SnSi$_{5}$C$_{6}$ in R3, -1.6% biaxial strain in the (0001) plane / DFT-PBEsol / electron effective mass: 0.38 m_e
Sc$_{3}$GaN$_{4}$ in Pmmm / DFT-PBEsol / volume: 10.8 Å³/atom
anti-Ruddlesden–Popper Ba4As2O in I4/mmm, +2.4% biaxial strain in the (100) plane / DFT (LDA) / hole mass (harmonic mean over directions): 0.278 m_e
SrTiN2 in P4/nmm / DFT-PBE / bulk modulus: 121 GPa
MnBN$_{2}$ in P-6m2 / DFT (LDA) (remark: doubtful: it includes the strain energy of another functional's geometry) / formation energy: -0.23 eV/atom
MgZnO2 in P3m1, +0.8% uniaxial strain along [0001] / rigid-ion Morse (force field) / volume: 11.9 Å³/atom
sinoite (disilicon dinitride oxide), -1% uniaxial strain along [100] / SCAN / electron effective mass: 0.45 m_e
SnCuInAg in Pm, at 3 GPa / DFT-PBE / calculated band gap: 0.00 eV
NbTi$_{2}$ZrN$_{4}$ in P2/m / DFT-r2SCAN (remark: doubtful: it includes the strain energy of another functional's geometry) / formation energy: -1.71 eV/atom
MnO (manganese(II) oxide) in P4$_{2}$/mmc / DFT-r2SCAN (remark: not the ground state) / density of states within about 0.2 eV of the Fermi level: 0.454 states/eV per atom / mean Fermi velocity: 3.361 10⁵ m/s / spin polarisation near the Fermi level: 29.08 % / largest spin moment on one atom: 3.478 μB [experimental value: MnO (rhombohedrally distorted rocksalt, antiferromagnetic, Fm-3m): ordered moment = 4.55 μB (for Mn, 7.7 K, neutron powder diffraction)]
Y2SeTe2 in P-6m2 / MACE-MPA-0 (machine-learned potential) / elastic constant C44: 10.93 GPa / Poisson's ratio (Hill average): 0.328 / longitudinal speed of sound in a polycrystal: 3.661 km/s / transverse speed of sound in a polycrystal: 1.851 km/s / elastic Debye temperature: 186.1 K
double perovskite BYNO, +0.75% uniaxial strain along [111] / DFT-PBE (remark: doubtful) / electron effective mass: 0.70 m_e
rhombohedral bismuth in R-3m / PBEsol+D3(BJ) (remark: doubtful) / density of states within about 0.4 eV of the Fermi level: 0.207 states/eV per atom
CoRhAl2 in P4/mmm / DFT-PBE / bulk modulus: 185 GPa
TlAlPAs in Pmm2, at 1 GPa / DFT-PBE (remark: doubtful: the gap is so narrow that the bands may be crossed or inverted) / calculated smallest direct gap: 0.066 eV
In2ScAlN4 in Cm, +1% uniaxial strain along [100] / r2SCAN+rVV10 / volume: 13.9 Å³/atom
WN$_{2}$ (tungsten dinitride) in P6$_{3}$/mmc, +2.4% uniaxial strain along [0001], other dimensions held / DFT-PBE / calculated smallest direct gap: 1.596 eV
GaIn$_{3}$Cu$_{4}$O$_{8}$ in P2/m / DFT (LDA) / calculated band gap: 0.26 eV
Ge4SeS7, sheet / DFT-PBE / hole mass (harmonic mean over directions): 0.375 m_e
Ni$_{3}$Pt$_{4}$Fe$_{3}$Mn$_{2}$ in Amm2, +1.5% uniaxial strain along [001] / DFT-PBE / volume: 13.4 Å³/atom
BaNa$_{4}$CS in P-6m2, on the lattice of Na4SrCS / DFT-r2SCAN / calculated band gap: 0.00 eV
MoW$_{3}$O$_{12}$ in Pmm2, +0.8% biaxial strain in the (001) plane / DFT-PBEsol / volume: 14.0 Å³/atom
NiPtFe$_{2}$ in I4/mmm / DFT-PBEsol / mean Fermi velocity: 4.460 10⁵ m/s / largest spin moment on one atom: 2.761 μB / Drude plasma energy (mean over directions): 6.011 eV / Drude plasma energy (in the basal plane): 6.021 eV / Drude plasma energy (along c): 5.992 eV / resistivity times mean free path, ρλ (mean over directions): 7.996 10⁻¹⁶ Ω m²
ZrSe$_{2}$ (zirconium diselenide) in P4$_{2}$/nmc / PBE+D3(BJ) / energy relative to the Pca21 structure: 144.3 meV/atom